DFT results

When tetragonal Cu1 Fr5 O2 Po1 (P4/mmm) is calculated with LC-ωPBE, the theoretical direct band gap is 6.056 eV. When rhombohedral ordered BaS0.5Te0.5 (R-3m) is calculated with DFT-HSE06, the theoretical direct band gap is 2.624 eV. When monoclinic Cu1 La1 S3 Sn1 (P21/m) is calculated with DFT-HSE06 (remark: doubtful: this method may have relaxed the cell to another structure than the given one), the theoretical direct band gap is 2.419 eV and the directionally averaged hole effective mass (harmonic mean) is 1.033 m₀. We ran DFT-r2SCAN on orthorhombic Al1 Cu1 S1 Te1 (I212121) and found that its theoretical direct band gap is 1.180 eV. We ran mBJ on tetragonal B7 N4 P3 (I-4m2) (P = 4.5 GPa) and found that its theoretical direct band gap is 1.753 eV. We ran DFT (LDA) on tetragonal Cs1 Rb1 Se1 (P4/nmm) (with the lattice vectors of CsKSe) and found that its theoretical direct band gap is 1.996 eV. We ran HSE06+D3 on rhombohedral Br1 H3 S1 (R3m) (uniaxially strained by +3% along [1-100], zero transverse strain) and found that its theoretical direct band gap is 5.688 eV, its strain energy is 1.147 meV atom⁻¹ and its uniaxial stress (tension positive) is 0.893 GPa. When triclinic ordered InI0.5Cl0.5Br2 (P1) is calculated with rev-vdW-DF2, the theoretical direct band gap is 1.935 eV. We ran DFT-PBEsol on RbK2TlBr4 (P2/m) and found that its theoretical direct band gap is 3.670 eV. When ramsdellite TiO2 (P = 10 GPa) is calculated with DFT-HSE06, the theoretical direct band gap is 4.440 eV. Experimentally, TiO2 (anatase, I41/amd) at ambient pressure has a smallest direct gap of 3.5 eV. When rhombohedral Se1 Te5 Zn6 (R3) is calculated with DFT-r2SCAN, the theoretical direct band gap is 1.581 eV. When BaCa2S3 (P-3m1) is calculated with DFT-HSE06, the theoretical direct band gap is 3.664 eV and the directionally averaged hole effective mass (harmonic mean) is 0.559 m₀. We ran QSGW on cubic perovskite KTaO3 and found that its theoretical direct band gap is 5.317 eV. Measurements on it find a smallest direct gap of 4.35 eV (single crystal, spectroscopic ellipsometry). When tetragonal F2 O1 (I41/amd) (P = 1 GPa) is calculated with r²SCAN+D3(BJ), the theoretical direct band gap is 3.643 eV. When trigonal ordered Si0.5Ge0.5 (P-3m1) (+1.5% isotropic strain within the (0001) plane) is calculated with DFT-HSE06, the theoretical direct band gap is 0.582 eV, the strain energy is 5.822 meV atom⁻¹ and the avg. in-plane stress (+ = tension) is 3.064 GPa. We ran r²SCAN+rVV10 on orthorhombic O4 Pb3 (Pbam) and found that its theoretical direct band gap is 1.908 eV. When orthorhombic ordered Mg0.25Cd0.5Zn0.25O (Pmm2) is calculated with DFT-HSE06, the theoretical direct band gap is 1.922 eV. We ran HSEsol on trigonal H1 In1 Rb1 Sb1 (P3m1) and found that its theoretical direct band gap is 1.171 eV. When trigonal Hg1 Pb5 S6 (P-3m1) is calculated with DFT-PBEsol, the theoretical direct band gap is 0.374 eV. We ran B3LYP on In2SbAsS6 (Pmn21) and found that its theoretical direct band gap is 2.467 eV. When monoclinic ordered AuAlSe0.5S1.5 (C2) (with the lattice vectors of Ag2Al2SeS3) is calculated with HISS, the theoretical direct band gap is 2.871 eV. When tetragonal Al1 B1 N2 (P-4m2) (P = 7.5 GPa) is calculated with B3PW91, the theoretical direct band gap is 4.901 eV. When monoclinic ordered CdGeP1.5Sb0.5 (C2) is calculated with DFT-HSE06, the theoretical direct band gap is 1.031 eV and the directionally averaged hole effective mass (harmonic mean) is 0.155 m₀. When Zn5S3SeTe (Imm2) is calculated with DFT-r2SCAN, the theoretical direct band gap is 1.649 eV. We ran DFT-HSE06 on Nb2S5 (C2/m) and found that its theoretical direct band gap is 0.918 eV. When GeSn2Se6 (C2/m) is calculated with HSE12, the theoretical direct band gap is 1.214 eV. When cubic Br6 Cd1 Cs2 Sn1 (Fm-3m) is calculated with MS2, the theoretical direct band gap is 2.145 eV. We ran TM on triclinic Cd4 S1 Se2 Te3 Zn2 (P1) and found that its theoretical direct band gap is 0.934 eV. We ran DFT-HSE06 on K3H2F (I4/mmm) and found that its theoretical direct band gap is 5.149 eV, its directionally averaged hole effective mass (harmonic mean) is 1.467 m₀, its Voigt–Reuss–Hill shear modulus is 13.05 GPa, its E_VRH is 31.72 GPa, its c11 is 35.53 GPa and its c12 is 11.77 GPa. When rhombohedral Bi1 Rb1 Se2 (R-3m) is calculated with DFT-HSE06, the theoretical direct band gap is 2.132 eV. When NaLuO2 (I41/amd) (on the lattice of NaYO2) is calculated with DFT-r2SCAN, the theoretical direct band gap is 4.293 eV. When tetragonal Hf1 S4 Sr2 (I4/mmm) is calculated with r²SCAN+rVV10, the theoretical direct band gap is 1.228 eV.